{"compound": "trigonal Ge3Si2C", "space_group": "#156", "method": "SG4", "C33 [GPa]": 222.3, "C44 [GPa]": 53.61, "Poisson's ratio (Hill)": 0.255, "Vickers hardness (empirical model) [GPa]": 8.422, "polycrystalline longitudinal elastic wave velocity vl [km/s]": 6.188, "transverse wave speed cT in a polycrystalline solid [km/s]": 3.551}
{"compound": "tetragonal MoZrN", "space_group": "#129", "method": "MACE-MPA-0 (machine-learned potential)", "lowest Γ-point phonon frequency excluding acoustic modes (imaginary reported as negative) [cm^-1]": 121.9}
{"compound": "monoclinic Sn2AgCuSc2S6", "space_group": "#8", "system": "uniaxial strain ∥ [100]: +1%", "method": "r²SCAN+SOC", "calculated minimum direct band gap [eV]": 1.513}
{"compound": "orthorhombic GeCu2O4", "space_group": "#70", "system": "biaxial ε∥ = +2%, (110) plane", "method": "LDA", "net spin moment [μB/atom]": 0.00}
{"compound": "Hf3ZrC2N2", "space_group": "Pmm2", "method": "LDA+SOC", "calculated band-gap energy [eV]": 0.00}
{"compound": "PdNi2AgSn2", "space_group": "Cmmm", "system": "+2.4% biaxial strain in the (100) plane", "method": "r2SCAN", "remark": "without LO-TO splitting", "top zone-centre optical mode [cm^-1]": 228}
{"compound": "orthorhombic CdZn2Ti3", "space_group": "#65", "method": "HSE06", "average volume per atom [Å3/atom]": 16.7}
{"compound": "RhAg2Zn4", "space_group": "I4/mmm", "method": "PET-OMat-S (machine-learned potential)", "E_form [eV per atom]": -0.17}
{"compound": "monoclinic Sc2HgSe2Te2", "space_group": "#5", "method": "PBEsol", "E_form [eV per atom]": -0.84}
{"compound": "RbCa2BO3Br2", "space_group": "R32", "method": "PBEsol", "lowest Γ-point phonon frequency excluding acoustic modes (imaginary reported as negative) [cm^-1]": 16.47, "mean high-frequency relative permittivity": 2.374, "directionally averaged long-wavelength refractive index": 1.541, "ne − no": -0.013}
{"compound": "trigonal Mn3HgSeTe3", "space_group": "#156", "method": "PBEsol", "remark": "not the ground state", "net spin moment [μB/atom]": 1.85}
{"compound": "monoclinic Nb3AgO8", "space_group": "#15", "method": "PBEsol", "lowest Γ-point phonon frequency excluding acoustic modes (imaginary reported as negative) [cm^-1]": 58.83, "mean high-frequency relative permittivity": 6.776, "directionally averaged long-wavelength refractive index": 2.603}
{"compound": "rhombohedral ZnSr", "space_group": "#166", "method": "HSE06", "calculated band-gap energy [eV]": 0.00}
{"compound": "trigonal WMnBaO6", "space_group": "#149", "system": "uniaxial strain ∥ [11-20]: -1%", "method": "CHGNet 0.3.0 (machine-learned potential)", "remark": "without LO-TO splitting", "top zone-centre optical mode [cm^-1]": 685}
{"compound": "KNO3", "space_group": "R3m", "system": "-0.5% biaxial strain in the (10-10) plane", "method": "r2SCAN", "remark": "doubtful", "hole eff. mass (directional harmonic avg.) [m₀]": 3.455}
{"compound": "rhombohedral Hg2STe", "space_group": "#160", "method": "Stillinger-Weber (force field)", "remark": "without LO-TO splitting", "top zone-centre optical mode [cm^-1]": 330}
{"compound": "monoclinic CdZnHgSe3", "space_group": "#9", "system": "uniaxial strain ∥ [010]: +2%", "method": "Stillinger-Weber (force field)", "energy relative to the unstrained structure [meV atom⁻¹]": 2.184, "uniaxial stress (+ tensile, − compressive) [GPa]": 1.371}
{"compound": "rhombohedral SnInAlSrO6", "space_group": "#146", "method": "r2SCAN", "mean high-frequency relative permittivity": 3.204, "directionally averaged long-wavelength refractive index": 1.790, "ne − no": -0.162}
{"compound": "CuGaCl4", "space_group": "I-4", "system": "-1% biaxial strain in the (001) plane", "method": "PBEsol", "average volume per atom [Å3/atom]": 24.9, "experimental value": "unstrained CuGaCl4 (P-42c): volume 24.90 Å³/atom (288 K, diffraction)"}
{"compound": "BaLi4As2", "space_group": "R-3m", "method": "PET-OMat-S (machine-learned potential)", "average volume per atom [Å3/atom]": 20.9}
{"compound": "MgRhF6", "space_group": "R-3", "method": "r2SCAN", "lowest Γ-point phonon frequency excluding acoustic modes (imaginary reported as negative) [cm^-1]": 134.8}
{"compound": "hexagonal MoTa2N3", "space_group": "#190", "method": "HSE03+SOC", "calculated band-gap energy [eV]": 0.00}
{"compound": "trigonal ZrSSe", "space_group": "#156", "system": "biaxial ε∥ = +1%, (0001) plane", "method": "vdW-DF", "average volume per atom [Å3/atom]": 27.0}
{"compound": "orthorhombic Sc4As3S", "space_group": "#65", "system": "biaxial ε∥ = +1%, (001) plane", "method": "r2SCAN", "average volume per atom [Å3/atom]": 20.1}
{"compound": "trigonal Ta3NaK2O9", "space_group": "#164", "method": "r²SCAN+D3(BJ)-ATM", "remark": "without LO-TO splitting", "top zone-centre optical mode [cm^-1]": 935}
{"compound": "tetragonal TiBaLi2O4", "space_group": "#121", "system": "[001] axis strained by +1.5%, remaining dimensions unchanged", "method": "r2SCAN", "static dielectric constant ε0": 11.5}
{"compound": "monoclinic indium germanate", "system": "biaxial ε∥ = +0.5%, (001) plane", "method": "PBEsol", "lowest Γ-point phonon frequency excluding acoustic modes (imaginary reported as negative) [cm^-1]": -58.87, "mean high-frequency relative permittivity": 4.009, "directionally averaged long-wavelength refractive index": 2.002}
{"compound": "monoclinic Ni2RuMo", "space_group": "#12", "method": "PBEsol", "mean density of states in a window of roughly ±0.4 eV centred on EF [states/eV per atom]": 0.957, "highest Gamma-point phonon wavenumber of the calculated cell [cm^-1]": 256.6}
{"compound": "monoclinic Ge3HfO8", "space_group": "#10", "method": "PET-OMAD-S (machine-learned potential)", "G_VRH [GPa]": 119.2, "polycrystalline Young's modulus (Hill) [GPa]": 303.9, "Poisson's ratio (Hill)": 0.274, "polycrystalline longitudinal elastic wave velocity vl [km/s]": 7.320, "transverse wave speed cT in a polycrystalline solid [km/s]": 4.083, "Debye temperature from elastic wave velocities [K]": 625.2}
{"compound": "hexagonal CdMg3O4", "space_group": "#187", "system": "at the lattice parameters of Mg3ZnO4", "method": "CAM-B3LYP", "calculated band-gap energy [eV]": 6.47}
{"compound": "monoclinic Tl2Fr2I3Br", "space_group": "#6", "system": "uniaxial strain ∥ [001]: -2%", "method": "HSE06", "remark": "without LO-TO splitting", "top zone-centre optical mode [cm^-1]": 69}
{"compound": "Sr4NiPtCu2P4", "space_group": "Imm2", "method": "PBEsol", "average volume per atom [Å3/atom]": 20.2}